Calculated properties

Compound & Space group & Case & Functional & Remark & Result & experiment \\
\hline
MgLa₂GeO₆ & R3̄ & - & HSE06 & - & cell volume per atom 11.7 Å^3/atom & - \\
FeZn6Ga6 & C2/m & - & MACE-MPA-0 (machine-learned potential) & doubtful: it relaxed to a cell whose proportions differ from the given one's by over 8%; without LO-TO splitting & ω_max(Γ) 203 cm^-1 & - \\
hexagonal close-packed Ar & - & - & r2SCAN+D3(BJ) & - & calculated direct band gap 9.581 eV & Ar (Fm-3m): band gap = 14.2 eV (exciton series limit in absorption and reflection) \\
IrPtAg₃Al₅ intermetallic & P4mm & on the lattice of IrPtNi3Al5 & BEEF-vdW & - & electronic DOS in a window of about ±0.2 eV centered on the Fermi energy 0.301 states/eV per atom & - \\
NaCdI3 & R-3 & +2% biaxial strain in the (0001) plane, other dimensions held & GGA-PBEsol & doubtful & directionally averaged hole effective mass (harmonic mean) 1.086 m₀ & - \\
YAuZn₄ intermetallic & F4̄3m & - & r²SCAN & - & R(589 nm) 67.70 %; refractive index n (λ = 589 nm) 2.720; imaginary part of the refractive index at 589 nm 4.455; refractive index n (λ = 193 nm) 0.909; imaginary part of the refractive index at 193 nm 1.987 & - \\
Mg7MnO8 & P4/mmm & - & rigid-ion Morse (force field) & - & cell volume per atom 9.7 Å^3/atom & - \\
Na2InGaTe4 & I-42m & - & GGA-PBEsol & - & elastic stiffness c44 -0.79 GPa & - \\
sodium cadmium lead oxide (Na₂CdPbO₄) & P2/m & - & GGA-PBEsol & - & calculated energy gap 0.52 eV & - \\
titanium indium nitride (Ti₆In₂N) & P4/mmm & - & LDA & doubtful: it includes the strain energy of another functional's geometry & heat of formation -0.72 eV per atom & - \\
BaSrCd2 & R3m & - & GGA-PBEsol & - & elastic stiffness c13 10.22 GPa; elastic stiffness c33 11.68 GPa; elastic stiffness c44 6.66 GPa; polycrystalline Poisson's ratio ν (Hill average) 0.268; isotropic aggregate VP 2.393 km s⁻¹; polycrystalline transverse sound velocity 1.347 km s⁻¹ & - \\
nickel palladium tin oxide (NiPdSn₂O₈) & Imm2 & - & GGA-PBEsol & - & cell volume per atom 10.9 Å^3/atom & - \\